Simulation summary

Q: What does PBE0 give for GaAl3O6 (R-3) (R-3 order with 12% unlike pairs)?
A: The computed band gap is 7.5 eV.
In the lab, GaAl3O6 (alloy, R-3c) shows a band gap of 7.88 eV (film, XPS energy-loss onset).